Simulation summary

We ran r2SCAN+D4 on fluorite EuF2 and found that its shear modulus (isotropic average) is 33.1 GPa, its isotropic Young's modulus is 87.1 GPa, its ν_iso is 0.315, its elastic modulus C11 is 126 GPa, its elastic modulus C12 is 54.7 GPa and its elastic modulus C13 is 54.7 GPa. In the lab, it shows a shear modulus of 30.81 GPa (fluorite, 300 K, Hill average, ultrasonic pulse), a Poisson's ratio of 0.294 (fluorite, single crystal, 300 K, Hill average of single-crystal constants, ultrasonic pulse), a C11 of 121.6 GPa (fluorite, single crystal, 77 K, ultrasonic) and a C12 of 43.4 GPa (fluorite, single crystal, 300 K, ultrasonic).

When B20 CoSi (P213) is calculated with vdW-DF3-opt2, the elastic modulus C33 is 374 GPa, the elastic modulus C44 is 122 GPa and the elastic modulus C66 is 122 GPa. In experiments on it, the C44 is 118.5 GPa (single crystal, 6.5 K, sound velocities).